DFT results

HoNiSb (space group F-43m, #216) / LAK / formation energy -0.87 eV/atom
C40 NbSi₂ / BLYP / formation energy -0.21 eV/atom; vs measured: formation enthalpy -32.1 kcal/mol, or -0.464 eV/atom (298 K)
delta-MoN (space group P63mc) / revPBE / formation energy -0.25 eV/atom; vs measured: MoN (phase not stated): formation enthalpy -17 kcal/mol
rocksalt RbI (space group Fm-3m, #225), cell and ions relaxed in r2SCAN+rVV10 / RPA / bulk modulus 13 GPa; vs measured: bulk modulus 10.5 GPa (rock-salt)
AlB2-type ScB2 (space group P6/mmm) / revPBE / lattice constant a 3.157 Å / lattice constant c 3.545 Å; vs measured: a = 3.146, c = 3.517 Å (AlB2 type)
Mg₂Si (space group Fm-3m, #225) / BEEF-vdW / volume 21.5 Å³/atom; vs measured: volume 21.22 Å³/atom (diffraction)
seligmannite (PbCuAsS₃) / DFT-r2SCAN / lattice constant a 7.626 Å / lattice constant b 8.162 Å / lattice constant c 8.940 Å; vs measured: a = 7.636, b = 8.081, c = 8.747 Å (diffraction, on the paper's own axes)
Zn₂MoO₄(SeO₃) (space group P2₁, #4) / SCAN / calculated least direct gap 4.11 eV
wulfenite (PbMoO₄) / DFT-PBEsol / isotropic shear modulus 26.1 GPa / isotropic Young's modulus 70.2 GPa / isotropic Poisson's ratio 0.343 / elastic constant C11 113 GPa / elastic constant C12 69.5 GPa / elastic constant C13 54.0 GPa; vs measured: shear modulus 25 GPa (wulfenite, single crystal, 298 K, isotropic average), Young's modulus 66 GPa, Poisson's ratio 0.35, C11 109.2 GPa (single crystal), C12 68 GPa (wulfenite, 298 K), C13 50.7 GPa (experiment of Gabrielyan 1975)
CuAl2-type FeGe₂ / vdW-DF2 / formation energy 0.21 eV/atom
epsilon-FeSi (space group P213) / DFT-PBE / spin moment of Fe 0.00 μB
inverse spinel CoGa₂O₄ (space group Imma, #74) / DFT-r2SCAN / cohesive energy 4.90 eV per atom
CaZn₂N₂ (space group P-3m1, #164) / MS2 / volume 12.2 Å³/atom
Sn₂P₂S₆ (space group Pc, #7) / DFT-HSE06 (remark: it relaxed far from the starting structure) / volume 25.3 Å³/atom; vs measured: volume 22.86 Å³/atom (diffraction)
Ti3GeC2 (space group P63/mmc) / RPBE / bulk modulus 165 GPa; vs measured: bulk modulus 169 GPa (sound velocities)
CsCl-type TiFe / PBE+D3 / spin moment of Ti 0.00 μB / spin moment of Fe 0.00 μB
Tl2Te3 (space group Cc) / PBE+D3 (remark: D3 may have made this false) / volume 35.8 Å³/atom; vs measured: volume 32.91 Å³/atom (diffraction)
NaBa2Cu3S5 (space group C2/m) / DFT-PBE / lattice constant a 16.617 Å / lattice constant b 5.572 Å / lattice constant c 10.419 Å / cell angle β 98.46 degrees
ThCr2Si2-type BaPd2As2 (space group I4/mmm) / AM05 / lattice constant a 4.456 Å / lattice constant c 10.350 Å; vs measured: a = 4.486, c = 10.315 Å (high-temperature form, ThCr2Si2 type)
kyawthuite (BiSbO4) (space group C2/c) / PBE0 / calculated band gap 5.02 eV
YMnO₃ (space group P6₃cm, #185) / DFT-PBE / spin moment of Mn 3.06 μB; vs measured: ordered moment 3.3 μB (for Mn, 10 K, neutron powder diffraction)
Ce₃Pd₃Bi₄ (space group I-43d, #220) / r2SCAN+rVV10 / volume 25.3 Å³/atom
wittichenite (BiCu₃S₃) / HSE06+D3 / lattice constant a 6.406 Å / lattice constant b 7.436 Å / lattice constant c 10.409 Å; vs measured: a = 6.706 Å (300 K, powder XRD, on the paper's own axes)
Bi₂O₂Se (space group I4/mmm, #139) / DFT-HSE06 / lattice constant c 12.238 Å; vs measured: a = 3.88, c = 12.16 Å (tetragonal layered)
CeSi (space group Pnma, #62) / revTPSS / net magnetic moment 0.37 μB/atom; vs measured: saturation moment per atom 0.875 μB (orthorhombic FeB-type, single crystal)
Ag2In2GeSe6 (space group Cc) / HSEsol / calculated band gap 1.30 eV; vs measured: band gap 1.55 eV (300 K, optical absorption edge)
HoPO₄ (space group I4₁/amd, #141) / r2SCAN0 (remark: without LO-TO splitting) / highest zone-center phonon frequency 1103 cm-1; vs measured: highest zone-centre phonon 1055 cm⁻¹ (295 K, micro-Raman)
BaSnS₂ (space group P2₁/c, #14), cell and ions relaxed in r2SCAN+rVV10 / G₀W₀@r2SCAN / calculated least direct gap 2.97 eV; vs measured: band gap 2.4 eV (monoclinic)
Re₂P (space group Pnma, #62) / optB86b-vdW / volume 13.7 Å³/atom; vs measured: volume 13.62 Å³/atom (diffraction)
MgNb₂O₆ (space group Pbcn, #60), geometry optimized at the r²SCAN-D4 level / DFT-r2SCAN (remark: of the electrons alone, at long wavelengths) / refractive index 2.14 / birefringence 0.201
CsCl-type ScAg / PBE+D3 / volume 19.4 Å³/atom; vs measured: volume 19.86 Å³/atom (diffraction)
LiOH (space group P4/nmm, #129) / DFT-HSE06 / lattice constant a 3.527 Å / lattice constant c 4.573 Å; vs measured: a = 3.56 Å (PbO type)